chalcopyrite AgAlS2 by HSE06+D3 => total magnetic moment per atom 0.00 Bohr magnetons per atom
wurtzite ZnO by r²SCAN => electronic contribution to the dielectric constant from r2SCAN 4.38 [lab value: electronic permittivity 3.7 (optical frequencies)]
Zn3N2 [Ia-3] by DD-RSH-CAM with spin-orbit coupling => calculated VBM–CBM gap 0.80 eV [lab value: Zn3N2 (cubic anti-bixbyite, Ia-3): band gap 1.15 eV (film, optical transmittance and reflectance)]
Ba7SnW16O48 [Cm] by r2SCAN+U => K0 80 GPa